DFT results

1. bare W(110) slab, MoCl5 adsorbed on a full inhibitor layer of diethyl sulfide (bound by Et2S → C2H5S* + C2H5*; 2.7 per nm²), less one molecule per cell,, A = 1.48 nm² per cell: rev-vdW-DF2//r²SCAN+rVV10 (remark: not checked against measurements; the inhibitors move aside, over an unknown barrier) adsorption energy for molecular (undissociated) adsorption, negative if favorable -5.61 eV
2. α-cristobalite SiO2(101) with a single-silanol density of 4.9 nm⁻², band of the O-H stretch of OH bonded to Hf (one mode per cell) at the reacting site after the step O-HfCl3* + H2O → O-HfCl2(OH)* + HCl (earlier: HfCl4 binds at O-H and loses Cl as HCl), in-plane cell area of 1.6 nm²: GGA-PBEsol (remark: not checked against measurements; the product may have lower forms; rough, from few k-points) IR band intensity per simulation cell (sum over both field directions parallel to the surface) 72 km/mol
3. amorphous InGaZnO_x (In/Ga/Zn molar ratio 5/1/3), O atom (bonded to 4 In; 3.32 Å from the defect) at interstitial H (charge -1; as a hydroxyl; nearest metals Zn at 2.4 Å, In at 2.5 Å, In at 2.6 Å, In at 2.9 Å and In at 3.1 Å): r²SCAN (remark: not checked against measurements; a learned potential made the glass; it may ionize in a larger cell; metals trap two of the electrons, and in HSE06 such forms are almost never as stable as charge +1; includes a lasting rearrangement of the glass; without the cell's charged background, about 0.2 eV higher per unit of positive charge; with the core hole its sign may differ) initial-state contribution to the O 1s binding energy shift from the average over O atoms in the defect-free film 0.30 eV, initial-state O 1s core-level binding energy shift relative to the same atom in the defect-free structure -0.22 eV
4. amorphous Ga-Zn-O with Ga:Zn = 1:1, O atom (bonded to 2 Ga and 1 Zn; 3.13 Å from the defect) at an O vacancy (charge +2; the missing O was bonded to 1 Ga and 3 Zn; nearest metals Zn at 2.0 Å, Zn at 2.3 Å, Zn at 2.5 Å, Ga at 3.2 Å and Ga at 3.2 Å): LAK on r²SCAN geometries (remark: such values missed their lab check; a learned potential made the glass; includes a lasting rearrangement of the glass) ¹⁷O quadrupole coupling C_Q (eQV_zz/h) 4.62 MHz
5. RuH2(PF3)4 adsorbed on Ru(0001): optB88-vdW//rev-vdW-DF2 (remark: the same calculation in rev-vdW-DF2 missed its lab check on binding energies; an adsorbed state has a lower form, perhaps behind a barrier; some starts fell apart, so it may be short-lived) G_ads (harmonic), 10 Pa, 200 °C 0.53 eV, G_ads (harmonic), 10 Pa, 300 °C 0.81 eV, G_ads (harmonic), 10 Pa, 400 °C 1.10 eV
6. organosilicate glass (SiCOH) with one methyl group to each Si (modelled as Si22C22O33H66), one H2O molecule, at one cell's bottleneck, centred 1.65 Å from the nearest atom of the undisturbed glass, closest contact H to H 2.07 Å: transition-state theory on r²SCAN+rVV10 (remark: not checked against measurements; the glass is a bond-switching model; may hold only below about 10^4 Pa; a lower path may be missing; uncertain by an order of magnitude or more; a real film may be far more permeable) log₁₀[P/(mol m⁻¹ s⁻¹ Pa⁻¹)] (that cell, dilute gas, 25 °C) -13.4
7. amorphous Si2N2O with surface NH2 (1.7 nm⁻²), OH (3.4 nm⁻²) and NH (3.4 nm⁻²), band of the O-H stretch of hydrogen-bonded OH bonded to Si (mixed with the N-H stretch of hydrogen-bonded NH bonded to two Si; the lower in wavenumber of 2 such; one mode per cell), in-plane cell area of 1.2 nm²: rev-vdW-DF2 (remark: one small patch, and a learned potential made the glass) average interatomic distance in the bonds that stretch 0.986 Å
8. reaction Ni(PF3)4(g) + 1/2 [AlCl3]2(g) + 3/2 H2(g) → NiAl(s) + 4 PF3(g) + 3 HCl(g): ωB97M-V with measured sublimation enthalpies and rev-vdW-DF2's formation energy of the solid (remark: this method missed its lab check) enthalpy change of the reaction at 298 K 3.53 eV
9. the gas-phase dissociative ionization e⁻ + RhOI2 → RhI2⁺ (rearranged) + O + 2 e⁻: CCSD(T)//ωB97X-D3(BJ) (remark: not checked against measurements; a large triples correction) thermochemical threshold Eth(0 K) 12.66 eV
10. face-centered cubic Pt, interstitial boron, minimum-energy geometry along the jump path: RPBE (remark: the same calculation in PBEsol missed its lab check) triply degenerate eigenvalue of the elastic dipole tensor (> 0 for dilatation of the crystal) 13.8 eV
11. amorphous InGaZnO4 (cooled at 3 K/ps), O atom (bonded to 3 Ga; 2.52 Å from the defect) at an O vacancy holding one H (charge +1; as H on metal; the missing O was bonded to 2 Ga and 1 Zn; nearest metals Ga at 1.8 Å, Ga at 2.0 Å, Zn at 2.7 Å, Zn at 2.9 Å and Zn at 3.2 Å): r²SCAN (remark: not checked against measurements; a learned potential made the glass; without the cell's charged background, about 0.2 eV higher per unit of positive charge; with the core hole its sign may differ) initial-state contribution to the O 1s binding energy shift from the average over O atoms in the defect-free film 0.26 eV, initial-state O 1s core-level binding energy shift relative to the same atom in the defect-free structure -0.09 eV
12. La2Zn5Pb (Cmcm), a < c < b: r²SCAN lattice constant a 4.543 Å, unit cell dimension b 16.864 Å, c-axis lattice parameter 9.166 Å; vs measured: a = 4.555, b = 16.837, c = 9.172 Å (200 K, diffraction, on the paper's own axes)